{"formula": "IrLiF6", "sg": "R-3, No. 148", "xc": "GGA-PBEsol", "remark": "doubtful", "largest single-site spin moment (m_max) [μB]": 1.219}
{"formula": "Tl2As2TiS6", "sg": "P-3, No. 147", "xc": "optB88-vdW", "volume per atom [Å^3/atom]": 25}
{"formula": "VSnS4", "sg": "P-3m1, No. 164", "xc": "optB86b-vdW", "magnetic moment [μB per atom]": 0.1}
{"formula": "Bi2AsPO8", "sg": "C2, No. 5", "case": "using the Au2AsPO8 cell parameters", "xc": "PBE0@PBE", "theoretical direct band gap [eV]": 5.884}
{"formula": "TaRePb2Si2", "sg": "C2/m", "xc": "WC", "N(E) within ~0.2 eV of E_F [states/eV per atom]": 0.353}
{"formula": "RuGe2", "sg": "Cmce", "case": "-1% biaxial strain in the (001) plane", "xc": "BLYP", "volume per atom [Å^3/atom]": 18}
{"formula": "ScGe2GaTe5", "sg": "P3m1, No. 156", "xc": "DFT-LDA", "N(E) within ~0.2 eV of E_F [states/eV per atom]": 0.344}
{"formula": "Cd6S3Se2Te", "sg": "P4/mmm, No. 123", "xc": "GGA-PBEsol", "remark": "doubtful: it includes the strain energy of another functional's geometry", "heat of formation [eV atom⁻¹]": -0.5}
{"formula": "SrAuBi", "sg": "P63/mmc", "xc": "GGA-PBE", "volume per atom [Å^3/atom]": 31, "expt.": "volume 28.80 Å³/atom (diffraction)"}
{"formula": "SrCo2P2", "sg": "I4/mmm", "case": "+1.6% uniaxial strain along [001]", "xc": "GGA-PBEsol", "volume per atom [Å^3/atom]": 16, "expt.": "unstrained SrCo2P2 (I4/mmm): volume 16.71 Å³/atom (diffraction)"}
{"formula": "Cs6OCl4", "sg": "R-3c, No. 167", "xc": "MACE-MPA-0 (machine-learned potential)", "volume per atom [Å^3/atom]": 41, "expt.": "volume 38.18 Å³/atom (diffraction)"}
{"formula": "AlNaSi", "sg": "P4/nmm, No. 129", "case": "[001] axis strained uniaxially by +0.75%", "xc": "GGA-PBEsol", "lattice constant a [Å]": 4.098, "lattice parameter c [Å]": 7.353, "density [g/cm^3]": 2.099, "average nearest-neighbor distance [Å]": 2.745, "minimum first-shell coordination distance d_min of Na [Å]": 3.112, "longest Na bond length in the first coordination shell [Å]": 3.528, "expt.": "unstrained AlNaSi (anti-PbFCl type, P4/nmm): a = 4.122, c = 7.363 Å (single crystal, single-crystal XRD)"}
{"formula": "I2O5", "sg": "P21/c", "case": "-1.5% biaxial strain in the (010) plane", "xc": "vdW-DF-C09", "m_e* [m_0]": 0.73}
{"formula": "bixbyite yttrium oxide", "case": "biaxially strained by -1.5% in the (001) plane, cell otherwise fixed", "xc": "GGA-PBE", "strain energy [meV per atom]": 7.094, "mean in-plane stress (negative in compression) [GPa]": -4.965}
{"formula": "W4S3Se5", "sg": "Pm, No. 6", "case": "[010]–[001] shear strain: +3.6%", "xc": "r2SCANh", "theoretical bandgap [eV]": 1.4}
{"formula": "CuTlO", "sg": "Cmme, No. 67", "xc": "GGA-PBEsol", "remark": "without LO-TO splitting", "maximum zone-center phonon frequency (no LO-TO splitting) [1/cm]": 761}
{"formula": "ZnGeN2 (zinc germanium nitride)", "sg": "P2_1/c, No. 14", "xc": "GGA-PBE", "reciprocal of the direction-averaged inverse hole effective mass [m_0]": 0.590}
{"formula": "B82 InNi2", "xc": "r²SCAN", "volume per atom [Å^3/atom]": 14, "expt.": "volume 12.97 Å³/atom (diffraction)"}
{"formula": "Cd4Se3Te", "sg": "P3m1, No. 156", "case": "[0001] axis strained uniaxially by -1.5%", "xc": "bond-order (force field)", "volume per atom [Å^3/atom]": 29}
{"formula": "Ge4ScBi3Te10", "sg": "Pm, No. 6", "xc": "r2SCANh", "remark": "doubtful: the step to a band edge, which was taken from another method's bands, may not hold here", "theoretical bandgap [eV]": 1.1}
{"formula": "Sn4Fe7", "sg": "P-6m2, No. 187", "xc": "PET-OMat-S (machine-learned potential)", "remark": "without LO-TO splitting", "maximum zone-center phonon frequency (no LO-TO splitting) [1/cm]": 257}
{"formula": "NbMoC2", "sg": "P4/mmm", "xc": "r²SCAN", "incompressibility [GPa]": 327}
{"formula": "Co3PtGe2Si2", "sg": "Pm, No. 6", "case": "P = 12 GPa", "xc": "GGA-PBEsol", "remark": "doubtful: the average over energy may be far from the value at the Fermi level itself, and can even change the other way", "N(E) within ~0.2 eV of E_F [states/eV per atom]": 0.354}
{"formula": "CdHgMn2", "sg": "Fm-3m, No. 225", "xc": "DFT-LDA", "magnetic moment [μB per atom]": 0.0}